Simulation summary

[r2SCAN+rVV10] C₁₀H₉ClCuN₂O₅ (C2/m): cell volume per atom = 9.9 A^3/atom
[r2SCAN+rVV10] NaHg₂InS₄ (I4̄2m): cell volume per atom = 25.9 A^3/atom
[r²SCAN] MnUSe3 (Cmcm): cell volume per atom = 23.1 A^3/atom; vs experiment: volume 22.84 Å³/atom (diffraction)
[r²SCAN] Ti₃NiRhIrGa₃ (P6̄): cell volume per atom = 14.5 A^3/atom
[r²SCAN] ScHfIr₄Si₂ (Amm2): cell volume per atom = 15.3 A^3/atom
[r²SCAN] BiInF₆ (R3̄): cell volume per atom = 16.9 A^3/atom
[r²SCAN] Y2RhPt5 (Pbam): cell volume per atom = 17.0 A^3/atom
[r²SCAN] InAsO₄ (I4₁/amd): cell volume per atom = 12.1 A^3/atom